Simulation summary

DFT-r2SCAN run on HfO2 (P42/nmc) finished: ΔH_f = -3.88 eV atom⁻¹ [experiment: HfO2 (monoclinic, P21/c): formation enthalpy -1144.7 kJ/mol, or -3.9547 eV/atom (298 K)]
SevenNet-l3i5 (machine-learned potential) run on Cd8S2Se3Te3 (No. 25) finished: ΔH_f = -0.42 eV atom⁻¹
DFT-PBE run on MnSnO3 (R3c) (remark: not the ground state) finished: ΔH_f = -1.58 eV atom⁻¹
PET-OMat-S (machine-learned potential) run on gallium aluminum nitride (GaAlN2) (No. 187) finished: ΔH_f = -0.78 eV atom⁻¹
PBE+D3(BJ) run on SnSiS4 (P2/m) finished: ΔH_f = -0.56 eV atom⁻¹
DFT-PBEsol run on Ag2In2TeSe3 (No. 42) finished: ΔH_f = -0.32 eV atom⁻¹
DFT-PBEsol run on lithium hafnium oxide (Li8HfO6) (No. 148) finished: ΔH_f = -2.31 eV atom⁻¹
DFT-PBEsol run on 6H-carborundum, started as P63mc (form 2) (remark: doubtful: it includes the strain energy of another functional's geometry) finished: ΔH_f = -0.27 eV atom⁻¹ [experiment: formation enthalpy -65.2 kJ/mol, or -0.338 eV/atom (6H, 298 K)]
DFT (LDA) run on GeSiC2 (No. 187) finished: ΔH_f = 0.60 eV atom⁻¹
DFT-PBE run on magnesium silicon nitride (No. 156) finished: ΔH_f = -0.82 eV atom⁻¹
SevenNet-0 (machine-learned potential) run on Ga6AsSb5 (No. 156) finished: ΔH_f = -0.16 eV atom⁻¹
DFT-r2SCAN run on PtNi3Ge2Si2 (No. 6) finished: ΔH_f = -0.41 eV atom⁻¹
DFT (LDA) run on ZrGeSi2Se8 (No. 82) (remark: doubtful: it includes the strain energy of another functional's geometry) finished: ΔH_f = -0.43 eV atom⁻¹
MACE-MPA-0 (machine-learned potential) run on Ta-Al compound TaAl12 (No. 204) finished: ΔH_f = -0.08 eV atom⁻¹
DFT-PBEsol run on Sc2In2Al3N7 (R3m) finished: ΔH_f = -1.04 eV atom⁻¹
DFT (LDA) run on Re3MoS4Se4 (No. 6) (remark: doubtful: it includes the strain energy of another functional's geometry) finished: ΔH_f = -0.51 eV atom⁻¹
PET-OMat-S (machine-learned potential) run on europium dihydride (No. 225) finished: ΔH_f = -0.59 eV atom⁻¹
DFT-PBE run on tantalum niobium nitride (TaNbN2) (No. 51) finished: ΔH_f = -1.11 eV atom⁻¹
PBE+U run on MnB2O4F (No. 145) finished: ΔH_f = -2.57 eV atom⁻¹
DFT-PBE run on orthorhombic perovskite potassium metaniobate, started as Amm2 finished: ΔH_f = -2.56 eV atom⁻¹ [experiment: formation enthalpy -1336 kJ/mol, or -2.769 eV/atom (orthorhombic perovskite, powder, 298 K, oxide melt solution calorimetry with thermochemical cycle)]
DFT-PBE run on hafnium vanadium titanium oxide (HfVTi2O8) (No. 35) finished: ΔH_f = -2.90 eV atom⁻¹
PBE+D3(BJ) run on rubidium trifluoromethanolate (No. 14) (remark: doubtful: it includes the strain energy of another functional's geometry) finished: ΔH_f = -2.04 eV atom⁻¹
MS2 run on As2SiWO8 (Pm) (remark: doubtful: it includes the strain energy of another functional's geometry) finished: ΔH_f = -1.64 eV atom⁻¹
DFT-PBE run on HfSi5C3Ge3 (No. 6) (remark: doubtful: it includes the strain energy of another functional's geometry) finished: ΔH_f = 0.23 eV atom⁻¹
DFT-PBE run on molybdenum monoarsenide (No. 109) (remark: doubtful: it includes the strain energy of another functional's geometry) finished: ΔH_f = -0.17 eV atom⁻¹
PBE+D3(BJ) run on SnMo3S8 (P-6m2) finished: ΔH_f = -0.73 eV atom⁻¹
DFT-PBE run on PbCaRuO4 (I4mm) (remark: doubtful: it includes the strain energy of another functional's geometry) finished: ΔH_f = -1.48 eV atom⁻¹
DFT-PBEsol run on zinc tin sulfide (ZnSnS2) (No. 6) finished: ΔH_f = -0.50 eV atom⁻¹
PET-OMat-S+D3(BJ) (machine-learned potential) run on scandium silver iodide (ScAgI4) (No. 10) finished: ΔH_f = -1.17 eV atom⁻¹
PET-OMat-S (machine-learned potential) run on hafnium vanadium selenide (HfVSe4) (No. 65) finished: ΔH_f = -0.83 eV atom⁻¹
vdW-DF2 run on titanium tin selenide (TiSnSe4), two-dimensional structure (remark: doubtful: it includes the strain energy of another functional's geometry) finished: ΔH_f = -0.50 eV atom⁻¹
DFT-PBEsol run on Be3ZnS2Se2 (No. 156) finished: ΔH_f = -0.86 eV atom⁻¹